Calculated properties

When a neutral magnesium vacancy defect in monoclinic Mg$_{2}$Si$_{2}$AsP$_{3}$ in C2 is calculated with DFT (r2SCAN), the change in total cell magnetization due to one vacancy is 2 Bohr magnetons.
When the (210) orthorhombic ZrZnSi surface in Pnma is calculated with DFT (r2SCAN), the surface energy is 1.47 J m-2.
When trirutile-type nickel tantalate is calculated with DFT (r2SCAN), the highest magnetic moment on any atom is 1.66 Bohr magnetons, the volume magnetization μ$_{0M}$ is 0.00 T and the energy of the lowest non-ferromagnetic order relative to the ferromagnetic state is -7 meV per magnetic atom. Measurements on NiTa2O6 (P42/mnm) find an ordered moment of 1.6 μB (for Ni, 1.5 K, neutron powder diffraction).
When CuGaSnS4 in I-4 is calculated with hybrid DFT (HSE06), the theoretical smallest direct band-gap energy E$_{g}$,dir is 2.22 eV, the theoretical band gap with SOC is 2.22 eV, the density ρ is 4.07 g/cm3 and the E$_{hull}$ (compound itself excluded from the hull) is 30 meV per atom.
We ran r2SCAN+rVV10 on Na2HI in Cmcm and found that its formation enthalpy is -0.84 eV per atom.
We ran r2SCAN+rVV10 on hexagonal Au$_{2}$InBi$_{2}$ in P6$_{3}$/mmc and found that its formation enthalpy is -0.02 eV per atom.
We ran r2SCAN+rVV10 on orthorhombic SrCaSi in Pnma and found that its formation enthalpy is -0.56 eV per atom.
We ran r2SCAN+rVV10 on orthorhombic Ba$_{4}$As$_{2}$Te in Pnma and found that its formation enthalpy is -1.57 eV per atom.
When ThPa3NbV4Si3O28 in P1 is calculated with DFT (r2SCAN), the shear modulus G is 24 GPa and the modulus of elasticity is 65 GPa.
When rhombohedral rubidium germanium bromide in R3m is calculated with HSE06+D3, the mean atomic volume is 33.2 Å³ per atom. Experiment gives RbGeBr3 (Pna21) a volume of 34.80 Å³/atom (diffraction).
When TlSbO3 in R-3 is calculated with hybrid DFT (HSE06), the theoretical smallest direct band-gap energy E$_{g}$,dir is 3.39 eV and the theoretical band gap with SOC is 3.21 eV.
When the (110) cubic LaMgCo$_{4}$ surface in F$\bar{4}$3m is calculated with DFT (r2SCAN), the surface energy is 1.07 J m-2.
We ran r2SCAN+D4 on triclinic Bi$_{4}$O$_{7}$ in P$\bar{1}$ and found that its density ρ is 9.27 g/cm3 and its E$_{hull}$ (compound itself excluded from the hull) is -11 meV per atom.
We ran DFT (r2SCAN) on Ti4KGeO2Te2 in P4/mmm, tetragonal and found that its B$_{0}$ is 70 GPa.
We ran DFT (r2SCAN) on rhombohedral Sc$_{3}$Hf$_{2}$N in R$\bar{3}$m and found that its mean atomic volume is 19.5 Å³ per atom.
We ran hybrid DFT (HSE06) on La2O2(SeO4) in C2/c and found that its optical dielectric constant is 3.60, its minimum optical phonon frequency at q = 0 is 81 1/cm and its ω$_{max}$(Γ) with LO–TO splitting is 952 1/cm.